{"compound": "orthorhombic indium(II) sulfide", "experiment": "smallest direct gap = 2.58 eV (orthorhombic, single crystal, 10 K, optical absorption)", "method": "r2SCAN", "theoretical min. direct gap [eV]": 1.994}
{"compound": "NiFe", "space_group": "Fd-3m", "experiment": "Fe0.5Ni0.5 (alloy, Fm-3m): ordered moment = 2.54 μB (single crystal, for Fe, 300 K, disordered, neutron scattering)", "method": "PBEsol", "electronic DOS in a window of about ±0.4 eV centered on the Fermi energy [states/eV per atom]": 1.117, "spin polarization near the Fermi level [%]": -46.40, "largest on-site spin moment [Bohr magnetons]": 2.473, "ΔE relative to the R-3m configuration [meV/atom]": 11.60}
{"compound": "BiSb3Se4Te2", "space_group": "Pm", "system": "-3% biaxial strain in the (001) plane", "method": "PBE+D3(BJ)", "mean atomic volume [Å³ per atom]": 28}
{"compound": "ZrTi6N7", "space_group": "R-3m, rhombohedral", "system": "at 10 GPa", "method": "PBE", "a-axis length [Å]": 3.007, "cell length c [Å]": 51.60, "ρ [g/cc]": 5.876, "average nearest-neighbour interatomic distance [Å]": 2.115, "smallest first-neighbour distance of nitrogen [Å]": 2.097, "distance from nitrogen to the furthest atom in its first coordination sphere [Å]": 2.235}
{"compound": "Sc5InN6", "space_group": "P4/mmm, tetragonal", "method": "PBEsol", "Hill-averaged shear modulus GH [GPa]": 147.0, "Young's modulus E in the Hill approximation [GPa]": 356.2, "stiffness matrix element C11 [GPa]": 418.1, "stiffness matrix element C12 [GPa]": 91.99, "stiffness matrix element C13 [GPa]": 115.0, "stiffness matrix element C33 [GPa]": 374.3}
{"compound": "1T-chromium ditelluride", "space_group": "P-3m1, trigonal", "method": "PBE", "N(EF) [states/eV per atom]": 0.502, "average Fermi velocity [10⁵ m/s]": 5.376, "spin polarization near the Fermi level [%]": 34.50, "largest on-site spin moment [Bohr magnetons]": 3.339}
{"compound": "K5CsS6", "space_group": "Amm2, orthorhombic", "method": "PBEsol", "remark": "doubtful", "directionally averaged hole effective mass (harmonic mean) [m_0]": 2.710}
{"compound": "ZnCo2S4", "space_group": "Fd-3m, cubic", "system": "+1.2% biaxial strain in the (110) plane", "method": "LDA", "theoretical min. direct gap [eV]": 0.520}
{"compound": "In4P2BiSb", "space_group": "Cm, monoclinic", "method": "PBEsol", "theoretical E_gap [eV]": 0.0}
{"compound": "stranskiite (CuZn2As2O8)", "method": "r2SCAN", "net magnetic moment μ [Bohr magnetons per atom]": 0.1}
{"compound": "Bi2FeAlO6", "space_group": "R3", "system": "+1.5% biaxial strain in the (0001) plane", "method": "LDA", "net magnetic moment μ [Bohr magnetons per atom]": 0.5}
{"compound": "LiAgCl2", "space_group": "Pmn21, orthorhombic", "method": "PBE", "directionally averaged hole effective mass (harmonic mean) [m_0]": 1.938}
{"compound": "Nb8C3N5", "space_group": "Amm2, orthorhombic", "method": "r2SCAN+rVV10", "theoretical E_gap [eV]": 0.0}
{"compound": "BiAlPAs", "space_group": "R3m, rhombohedral", "method": "r2SCAN", "ρ [g/cc]": 5.196, "average nearest-neighbour interatomic distance [Å]": 2.545, "a-axis length [Å]": 3.996, "cell length c [Å]": 47.41, "average Bi-site bond length (4 nearest neighbors) [Å]": 2.863}
{"compound": "IrPdGeSi", "space_group": "Pm, monoclinic", "system": "+1.2% biaxial strain in the (100) plane", "method": "LDA", "electronic DOS in a window of about ±0.2 eV centered on the Fermi energy [states/eV per atom]": 0.172, "strain energy per atom [meV/atom]": 3.990, "mean biaxial stress (tension positive) [GPa]": 3.656}
{"compound": "ZrMoS4", "system": "nanosheet, +0.5% biaxial strain in its plane", "method": "RPBE", "electronic DOS in a window of about ±0.2 eV centered on the Fermi energy [states/eV per atom]": 0.578}
{"compound": "MnFeNi6", "space_group": "Fm-3m, cubic", "method": "PET-OMat-S (machine-learned potential)", "remark": "without LO-TO splitting", "ω_max(Γ) [cm^-1]": 298}
{"compound": "MgFeO2", "space_group": "R-3m, rhombohedral", "system": "+1% uniaxial strain along [1-100]", "method": "PET-OMat-S (machine-learned potential)", "strain energy per atom [meV/atom]": 0.097, "tension-positive uniaxial stress [GPa]": 1.222}
{"compound": "InAlB2N4", "space_group": "P3m1", "method": "HSEsol", "theoretical min. direct gap [eV]": 1.990}
{"compound": "Cu2O", "space_group": "Pn-3m", "method": "PBE", "min. optical phonon freq. at Γ (imag. as negative) [cm^-1]": 68.82}
{"compound": "LiIn", "space_group": "Pm-3m, cubic", "experiment": "LiIn (Fd-3m): volume = 19.53 Å³/atom (diffraction)", "method": "r2SCAN", "mean atomic volume [Å³ per atom]": 19}
{"compound": "platinum", "space_group": "Fm-3m, cubic", "system": "+2.4% biaxial strain in the (111) plane", "experiment": "unstrained Pt (fcc, Fm-3m): a = 3.91 Å (X-ray diffraction); unstrained Pt (native platinum, Fm-3m): density = 21.45 g/cm³", "method": "LDA", "a-axis length [Å]": 3.930, "ρ [g/cc]": 21.38, "average nearest-neighbour interatomic distance [Å]": 2.732, "smallest first-neighbour distance of platinum [Å]": 2.732, "distance from platinum to the furthest atom in its first coordination sphere [Å]": 2.825, "strain along the (111) plane normal [%]": -2.699}
{"compound": "SbNbCl8", "space_group": "C2/m, monoclinic", "method": "PBE+D3(BJ)", "electronic DOS in a window of about ±0.2 eV centered on the Fermi energy [states/eV per atom]": 0.279}
{"compound": "PtTa4C4Sn", "space_group": "P3m1", "system": "at 4.5 GPa", "method": "PBEsol", "a-axis length [Å]": 3.553, "cell length c [Å]": 13.91, "ρ [g/cc]": 11.86, "average nearest-neighbour interatomic distance [Å]": 2.123, "smallest first-neighbour distance of platinum [Å]": 2.509, "distance from platinum to the furthest atom in its first coordination sphere [Å]": 2.632}